Computed values

1. MgZn4CdSe6 [C2]: MACE-MPA-0 (machine-learned potential) average volume per atom 25.3 Å^3/atom
2. lithium hexafluoromanganate(IV) [P42/mnm]: DFT (PBEsol) average volume per atom 10.2 Å^3/atom; vs experimental value: Li2MnF6 (P-3m1): volume 10.44 Å³/atom (diffraction)
3. W3NbGeSi7 [Cm]: DFT (PBEsol) formation energy per atom -0.44 eV/atom
4. InB2P3 [Imm2]: MACE-MPA-0 (machine-learned potential) compression modulus 101 GPa